DFT results

Rh2YMgSi2 (P-3m1) by hybrid DFT (HSE06) → wavenumber of the lowest-lying optical phonon at the Brillouin zone centre (negative if imaginary) 129.8 cm-1
LaTiSc2O6 (R3) by DFT (r2SCAN) → net spin moment 0.10 μB per atom
As3N5 (C2/c), at 20 GPa by DFT (r2SCAN) → hole eff. mass (directional harmonic avg.) 0.975 m_0
PdNi3 (I4/mmm) by DFT (r2SCAN) → DOS within ~0.2 eV of EF 1.271 states/eV per atom, spin polarization near the Fermi level -81.91 %, G_VRH 86.84 GPa, modulus of elasticity (Hill average) 228.3 GPa, elastic stiffness constant C11 284.6 GPa, elastic stiffness constant C12 165.7 GPa
MgPbSSe (R3m), at 2 GPa by DFT (r2SCAN) → lattice constant a 3.961 Å, c 80.20 Å, density ρ 6.264 g/cm³, average nearest-neighbor distance 2.780 Å, shortest Pb–neighbor distance in the first coordination shell 2.900 Å, distance from lead to the furthest atom in its first coordination sphere 3.011 Å
In2CuMnS4 (Amm2) by DFT (LDA) → net spin moment 0.52 μB per atom
ScCuMg2Se4 (I-4), at 6 GPa by DFT (r2SCAN) → atomic volume 23.1 Å³ per atom
LaCmBr3Cl3 (P-6) by DFT (PBEsol) → lattice constant a 7.613 Å, c 4.292 Å, density ρ 5.644 g/cm³, average nearest-neighbor distance 2.938 Å, shortest La–neighbor distance in the first coordination shell 2.904 Å, distance from lanthanum to the furthest atom in its first coordination sphere 3.097 Å
Hf2O (P-3m1) by hybrid DFT (HSE06) → calculated band gap 0.00 eV
BiAg8Ca2Sb (P-4m2) by MACE-MPA-0 (machine-learned potential) → formation energy per atom -0.25 eV atom⁻¹
MoWNbSe6 (P3m1), lattice fixed to that of NbWMoS6 by r2SCAN+rVV10 → average nearest-neighbor distance 2.513 Å, Se-site bond length averaged over the 3 nearest neighbours 2.514 Å
Mo4Bi3LaN12 (C2) by DFT (PBEsol) → hole eff. mass (directional harmonic avg.) 0.993 m_0
Sn2Cu5Ni (Pmm2) by hybrid DFT (HSE06) → DOS within ~0.2 eV of EF 0.241 states/eV per atom
Sn3Pt2 (P21/m) by MACE-MPA-0 (machine-learned potential) → atomic volume 23.3 Å³ per atom; vs experimental value: Sn3Pt2 (P63/mmc): volume = 21.08 Å³/atom (diffraction)
WCrNi6 (Pmm2), +2% uniaxial strain along [010] by DFT (r2SCAN) → net spin moment 0.00 μB per atom
PtVGe (P21/m) by DFT (LDA) → DOS within ~0.2 eV of EF 0.556 states/eV per atom